Calculated properties

Al2BiP (I-42d, tetragonal); DFT-r2SCAN; volume 25.5 Å^3/atom
AlCdNO (Pmc21, orthorhombic), cell parameters taken from ZnAlNO; DFT-PBEsol; lowest optical-branch frequency at the BZ center (negative for an imaginary mode) 68.90 cm-1; ⟨ε_∞⟩ 4.936; direction-averaged n(0) 2.222
CGe2Pb2Sn (I-4m2, tetragonal); DFT-r2SCAN; elastic stiffness coefficient c33 80.47 GPa; elastic stiffness coefficient c44 35.42 GPa; ν_VRH 0.297; aggregate compressional wave velocity V_P 3.544 km/s; v_t (polycrystal) 1.906 km/s; θ_D^el 213.1 K
2H-S2W, +2.25% [11-20] uniaxial strain; PET-OMat-S+D3(BJ) (machine-learned potential); volume 17.9 Å^3/atom [experimental value: unstrained S2W (P63/mmc): volume = 17.68 Å³/atom (diffraction)]
BaMg3Rh2 (P6/mmm, hexagonal); SevenNet-0 (machine-learned potential) (remark: doubtful: it relaxed to a cell whose proportions differ from the given one's by over 8%); lowest optical-branch frequency at the BZ center (negative for an imaginary mode) 60.28 cm-1
C2Hf4SnZn (P-6m2, hexagonal); DFT-r2SCAN; mean density of states in a window of roughly ±0.2 eV centred on E_F 0.349 states/eV per atom
Ta4CuIrAl4 (Amm2); DFT (LDA); mean density of states in a window of roughly ±0.2 eV centred on E_F 0.510 states/eV per atom
Ru2WZn (Fm-3m, cubic), under an applied pressure of 10 GPa; DFT (LDA); mean density of states in a window of roughly ±0.2 eV centred on E_F 0.162 states/eV per atom; Fermi-surface average of v_F 5.511 10⁵ m/s
rock-salt GaN; DFT-HSE06 (remark: without LO-TO splitting); maximum zone-center phonon frequency (no LO-TO splitting) 257 cm-1 [experimental value: GaN (F-43m): highest zone-centre phonon = 552 cm⁻¹]
O4S2Ti3 (C2/m, monoclinic); r2SCAN+D3(BJ) (remark: doubtful: the cell and its end members may not have kept one structure); enthalpy of mixing ΔH_mix from the P-3m1 end members TiS2 and TiO2 15.83 meV/atom
Al5AsSb4 (R3m), at 0.5 GPa; DFT-PBEsol; volume 27.8 Å^3/atom
Cd2CsP2Rb (P4mm, tetragonal), +0.8% (001) biaxial strain; mTASK; computed smallest valence-to-conduction band gap at the same k-point 1.341 eV
C4HfNbV2 (Pmm2, orthorhombic), cell parameters taken from HfNbTi2C4; SOGGA11; mean density of states in a window of roughly ±0.2 eV centred on E_F 0.469 states/eV per atom
Ga4HfSc3Ta4 (I4mm, tetragonal), -4.5% [100] uniaxial strain, lateral dimensions fixed; DFT (LDA); computed band-gap energy 0.00 eV
MoO6Zn3 (R3, rhombohedral), +2% equibiaxial strain in (0001), other strain components zero; DFT-r2SCAN; computed band-gap energy 2.19 eV
Be2Hg2ZnS5 (I-4m2), -3.6% uniaxial strain along [110]; DFT-PBEsol (remark: without LO-TO splitting); maximum zone-center phonon frequency (no LO-TO splitting) 575 cm-1
As2Ga4InP3 (R3m, rhombohedral), +1% [11-20] uniaxial strain; DFT-r2SCAN; computed smallest valence-to-conduction band gap at the same k-point 1.117 eV
B2Hf2In (Cmmm, orthorhombic), cell parameters taken from Ti2InB2; DFT-r2SCAN; mean density of states in a window of roughly ±0.2 eV centred on E_F 0.262 states/eV per atom; intraband plasma frequency ω_p (isotropic average) 4.731 eV; direction-averaged ρλ 14.96 10⁻¹⁶ Ω m²
HfTaCSb (P63mc), on the lattice of HfZrCSb; HISS+SOC; computed band-gap energy 0.00 eV
IrNb2Pt5 (I4/mmm, tetragonal), -2% [100] uniaxial strain; BEEF-vdW; volume 15.9 Å^3/atom
ZrZnCu4 (F-43m), on the lattice of ZrAuCu4; r2SCAN+rVV10; mean density of states in a window of roughly ±0.2 eV centred on E_F 0.242 states/eV per atom
AgBrI3Na3 (Pm-3m, cubic); DFT-HSE06; bulk modulus K 21 GPa
Ba2In3Mg (Cm, monoclinic), +0.75% (001) biaxial strain; SevenNet-l3i5 (machine-learned potential); volume 33.8 Å^3/atom
Cl3Cs2IMg (Immm, orthorhombic); DFT-HSE06; electron effective mass m* 0.39 m₀
CaF6He2Ti (Fm-3m, cubic); DFT-PBEsol; lowest optical-branch frequency at the BZ center (negative for an imaginary mode) 49.28 cm-1; ⟨ε_∞⟩ 2.198; direction-averaged n(0) 1.482; n_e − n_o 0.000
AsLuO6Sr2 (C2/m, monoclinic); DFT-r2SCAN (remark: doubtful); direction-averaged hole mass m_h (harmonic mean) 2.152 m₀
BaNb2O6 (P4/mmm, tetragonal); DFT-PBEsol (remark: doubtful); direction-averaged hole mass m_h (harmonic mean) 1.296 m₀
hexagonal close-packed Ru, +1.5% [0001] uniaxial strain; GFN1-xTB (tight binding) (remark: without LO-TO splitting); maximum zone-center phonon frequency (no LO-TO splitting) 164 cm-1
Au4Cd2La5Y (I4mm, tetragonal); r2SCAN+SOC; volume 27.2 Å^3/atom
AgCaCu (P4/nmm, tetragonal), cell parameters taken from CaMgCu; DFT-PBEsol; c-axis resistivity scaling figure of merit (ρ_0λ) 37.98 10⁻¹⁶ Ω m²
Ga2MgTi (P4/mmm, tetragonal); DFT-r2SCAN; a 4.077 angstrom; lattice constant c 3.894 angstrom; volumetric mass density 5.429 g/cm³; average nearest-neighbor distance 2.819 angstrom
In4Rb3Se4Tl (Cm, monoclinic); DFT-HSE06; volume 33.6 Å^3/atom